rhombohedral ordered MgS0.6Se0.4 in R3m, no. 160 / MACE-MPA-0 (machine-learned potential) / volume 24.8 Å³/atom
orthorhombic CuSeS in Pca2_1, no. 29 / WC / volume 17.1 Å³/atom
cubic PbAsO3 in Fm-3m, no. 225 / MACE-MPA-0 (machine-learned potential) / volume 13.2 Å³/atom
sinoite (Si2N2O) / PBEsol / volume 12.1 Å³/atom; vs measured: volume 11.81 Å³/atom (diffraction)
InGaSbCl in P3m1, at 3 GPa / rev-vdW-DF2 / volume 23.7 Å³/atom
monoclinic ordered Sc0.5In0.5N in C2, no. 5 / PET-OMAD-S (machine-learned potential) / volume 11.9 Å³/atom
monoclinic ordered Sn0.75Si0.25O2 in P2/m, no. 10, 10 GPa / rigid-ion Morse (force field) / volume 10.6 Å³/atom
B2 AuTi / PBEsol / volume 16.7 Å³/atom; vs measured: volume 17.23 Å³/atom (diffraction)
HfZr3O8 in I-42m, -1.6% biaxial strain in the (110) plane / PET-OMAD-S (machine-learned potential) / volume 10.8 Å³/atom
α-cristobalite-like CO2 in P4_12_12, no. 92 / r2SCAN / volume 7.5 Å³/atom; vs measured: CO2 (Pa-3): volume 14.82 Å³/atom (150 K, diffraction)
cubic Re4GdP12 in Im-3, no. 204 / PBE+U / volume 16.4 Å³/atom
Na2TaNbO6 in Pmm2, at 12 GPa / PET-OMat-S (machine-learned potential) / volume 12.0 Å³/atom
monoclinic NbTaO5 in P2_1/m, no. 11, 16 GPa / PBEsol / volume 12.9 Å³/atom
rhombohedral TaLaBa2O6 in R-3, no. 148 / PBE / volume 16.6 Å³/atom
Co3NiCu in R3m, -1.6% uniaxial strain along [0001] / EAM (force field) / volume 11.1 Å³/atom
trigonal Al4Ga2PAs5 in P3m1, no. 156 / GFN1-xTB (tight binding) / volume 22.3 Å³/atom